Calculated properties

Calculations on zincite (ZnO) (-1.5% biaxial strain in the (11-20) plane) with HSE06@PBE yield a calculated smallest valence-to-conduction band gap at the same k-point of 2.463 eV. In experiments on unstrained ZnO (P63mc), the band gap is 3.2 eV (bulk).
Calculations on wurtzite InP with PBE0 yield a calculated smallest valence-to-conduction band gap at the same k-point of 2.367 eV. When InP (P63mc) is measured, the band gap is 1.42 eV (nanostructure, 300 K, photoluminescence).
Calculations on a freestanding sheet of MoTe₂ with DFT-PBEsol yield a calculated smallest valence-to-conduction band gap at the same k-point of 1.178 eV.
Calculations on LiBiO₃ (space group #167) with HSE06+D3(BJ) yield a calculated smallest valence-to-conduction band gap at the same k-point of 1.780 eV. Experimentally, LiBiO3 (Pccn) has an optical gap of 1.7 eV (diffuse reflectance).